First-principles data

DFT-r2SCAN predicts that trigonal CsScMgF6 [P312] has a mean electron mass of 2.90 electron masses. DFT-PBEsol gives tetragonal Mn4PtPd2Ni3 [P4mm] an elastic constant C13 of 166.8 GPa, an elastic constant C33 of 184.0 GPa, an elastic constant C44 of 106.1 GPa, a largest spin moment on one atom of 3.669 μB, a Poisson's ratio (Hill average) of 0.367 and a longitudinal speed of sound in a polycrystal of 4.855 km/s. HSE06+D3 predicts that orthorhombic TiBr2I2 [Cmmm] (+1.8% shear strain between [001] and [100]) has a mean distance to the nearest neighbour of 2.553 Å, a shortest distance from Ti to its first shell of neighbours of 2.394 Å and a longest distance from Ti to its first shell of neighbours of 2.394 Å. DFT-HSE06 gives LiTiIrSi [F-43m] a calculated smallest direct gap of 2.480 eV. DFT-HSE06 gives monoclinic CoNi [C2/m] a net moment of 1.39 μB per atom. Experimentally, Co0.5Ni0.5 (alloy, fcc, Fm-3m) has a saturation moment per atom of 1.173 μB (298 K). DFT-PBEsol predicts that In2AlP3 [Cmcm] has a reflectance at 589 nm of 50.30 %, a refractive index at 589 nm of 5.126, an extinction coefficient at 589 nm of 1.931, a refractive index at 193 nm of 1.119 and an extinction coefficient at 193 nm of 2.478. DFT-PBEsol gives rhombohedral Sb2Ga3P4As [R3m] an energy of formation of -0.06 eV per atom. DFT-r2SCAN predicts that GdCo2Ge2 [I4/mmm] (+3% shear strain between [001] and [100]) (remark: doubtful) has a density of states within about 0.4 eV of the Fermi level of 0.498 states/eV per atom, an energy relative to the unstrained cell of -2.315 meV/atom and a shear stress of 2.907 GPa. MACE-MPA-0 (machine-learned potential) predicts that monoclinic Au8Zn2In [C2/m] has a lowest optical phonon at the zone centre (negative if imaginary) of 32.14 cm⁻¹. rev-vdW-DF2 predicts that trigonal Nb10Pb7 [P-31m] has a calculated band gap of 0.00 eV. DFT-PBEsol gives rhombohedral ordered Hg0.75Zn0.25S0.25Te0.75 [R3m] (+5.4% shear strain between [11-20] and [0001]) an energy relative to the unstrained cell of 2.809 meV/atom and a shear stress of 0.569 GPa. DFT-r2SCAN gives cubic LaSi3 [Pm-3m] a volume of 20.1 Å³ per atom. DFT-PBEsol gives monoclinic K2PdCu2Cl8 [C2/m] a density of 3.179 g/cm³, a mean distance to the nearest neighbour of 2.346 Å, a lattice constant a of 10.73 Å, a lattice constant b of 7.036 Å, a lattice constant c of 8.515 Å and a β of the conventional cell of 104.6 °. SevenNet-l3i5 (machine-learned potential) predicts that CuGePSe [R3m] (+0.75% biaxial strain in the (10-10) plane) has a volume of 21.1 Å³ per atom. GLLB-SC gives cubic Cs2TlAlCl6 [Fm-3m] (+0.75% biaxial strain in the (111) plane) a hole mass (harmonic mean over directions) of 1.476 m_e. DFT-PBEsol gives monoclinic In6S7 [P21/m] (-1.5% biaxial strain in the (001) plane) an energy relative to the unstrained cell of 2.895 meV/atom and a mean in-plane stress, positive in tension of -1.373 GPa. DFT-r2SCAN predicts that tetragonal Ru2Al3 [I4/mmm] (at 7.5 GPa) has a change in volume of -3.486 %. WC predicts that cubic Sr6TaO8 [Fm-3m] (remark: doubtful: it includes the strain energy of another functional's geometry) has an energy of formation of -2.83 eV per atom. DD-r2SCANH gives orthorhombic CaB2O4 [Cccm] a calculated band gap of 9.25 eV. HISS gives Ni2In-type MnNiSi (at 3 GPa) a density of states within about 0.2 eV of the Fermi level of 0.229 states/eV per atom, a spin polarisation near the Fermi level of -9.40 % and a largest spin moment on one atom of 4.138 μB. DFT-r2SCAN gives orthorhombic InS [Pnnm] (-3% uniaxial strain along [100]) a mean electron mass of 0.34 electron masses. Experiment gives unstrained InS (orthorhombic, Pnnm) an electron mass of 0.4 m_e. DFT-PBEsol predicts that CaC2-III [C2/m] has a mean electron mass of 0.50 electron masses. PET-MAD-S 1.6 (machine-learned potential) predicts that trigonal CV2 [P-3m1] has a volume of 10.7 Å³ per atom. In experiments on CV2 (Pbcn), the volume is 10.99 Å³/atom (diffraction). PBEsol+DMFT gives monoclinic Ca2CrTaO6 [C2/m] a largest lasting moment of a d shell in the paramagnet of 2.897 μB and a largest instantaneous moment of a d shell of 3.043 μB. MACE-MPA-0 (machine-learned potential) predicts that MnFeCo3Pd3 [P4mm] has a shear modulus (Hill average) of 65.70 GPa, a Young's modulus (Hill average) of 173.2 GPa, an elastic constant C11 of 203.3 GPa, an elastic constant C12 of 123.4 GPa, an elastic constant C13 of 140.1 GPa and an elastic constant C33 of 215.4 GPa. DFT-r2SCAN predicts that tetragonal ordered Hf0.5Ti0.5Ir2Zn [I-4m2] (-1.6% biaxial strain in the (001) plane) has a calculated band gap of 0.00 eV. DFT-r2SCAN gives LuSb2O4Cl [P4/mmm] (remark: without LO-TO splitting) a top optical phonon of 574 cm⁻¹. DFT-PBEsol predicts that trigonal Ba2EuSb2 [P-3m1] has a largest spin moment on one atom of 6.650 μB. DFT-r2SCAN gives trigonal Nb4W5 [P-3m1] a density of 14.25 g/cm³, a mean distance to the nearest neighbour of 2.745 Å, a lattice constant a of 4.554 Å, a lattice constant c of 8.372 Å and a mean distance from the Nb site to its 14 nearest neighbours of 2.976 Å. SCAN predicts that Sn2Si2CGe3 [Cmm2] has a density of states within about 0.2 eV of the Fermi level of 0.123 states/eV per atom. SevenNet-l3i5 (machine-learned potential) predicts that Na4Cu2I5Cl [C2/m] has a volume of 29.6 Å³ per atom. DFT-r2SCAN predicts that wurtzite ZnTe [P63mc] (-3% biaxial strain in the (11-20) plane) has a volume of 27.6 Å³ per atom. Measurements on unstrained ZnTe (P63mc) find a volume of 27.59 Å³/atom (diffraction).